Simulation summary

ilmenite CdTiO3 (R-3) was studied in DFT (PBE), where its volume equals 12.3 Å³ per atom. In the lab, it shows a volume of 11.85 Å³/atom (diffraction).
Within AM05, Ge1 Hf2 O8 Zr1 (P-42m) (remark: doubtful: it includes the strain energy of another functional's geometry) is found to have a formation energy of -3.10 eV per atom.
CaRuO3 (Pnma) (+1.6% uniaxial strain along [100], other dimensions held) was studied in CHGNet 0.3.0 (machine-learned potential), where its energy relative to the unstrained cell equals 1.929 meV/atom and its uniaxial stress, positive in tension equals 3.337 GPa.
Within PBE+U, CdCoTa2O7 (Ima2) is found to have a lattice constant a of 7.356 Å, a lattice constant b of 10.43 Å and a lattice constant c of 7.433 Å.
Within hybrid DFT (HSE06), Ge3 Se4 Sn1 (Pm) (-3.6% uniaxial strain along [010]) is found to have a calculated band gap of 0.90 eV.
Fe2 O7 Tc2 (I41/amd) was studied in DFT (r2SCAN), where its magnetic moment equals 0.00 μB per atom.
TiO2-II (-1.2% biaxial strain in the (010) plane) was studied in Buckingham (force field), where its volume equals 9.9 Å³ per atom. Measurements on unstrained TiO2 (P42/mnm) find a volume of 10.41 Å³/atom (diffraction).
Ba1 Hf1 O6 Sr1 Ti1 (P42/mmc) was studied in optB88-vdW (remark: doubtful: it includes the strain energy of another functional's geometry), where its formation energy equals -3.68 eV per atom.
Within MACE-MPA-0 (machine-learned potential), Ba1 Bi4 O12 Sr1 (P2/m) is found to have a lowest optical phonon at the zone centre (negative if imaginary) of 41.95 cm⁻¹.
Within DFT (r2SCAN), O8 Ru1 Ti1 W2 (Cm) is found to have a density of 7.834 g/cm³, a mean distance to the nearest neighbour of 1.933 Å, a lattice constant a of 9.852 Å, a lattice constant b of 3.960 Å, a lattice constant c of 7.765 Å and a β of the conventional cell of 115.6 °.
Within DFT (PBEsol), Ge5Si3 (P3m1) is found to have a lattice constant a of 3.943 Å, a lattice constant c of 25.87 Å, a density of 4.265 g/cm³, a mean distance to the nearest neighbour of 2.407 Å, a shortest distance from Ge to its first shell of neighbours of 2.395 Å and a longest distance from Ge to its first shell of neighbours of 2.473 Å.
Within PBE+D3(BJ), Pd1 Pt1 S2 (C2/m) is found to have a mean distance from the S site to its 3 nearest neighbours of 2.312 Å.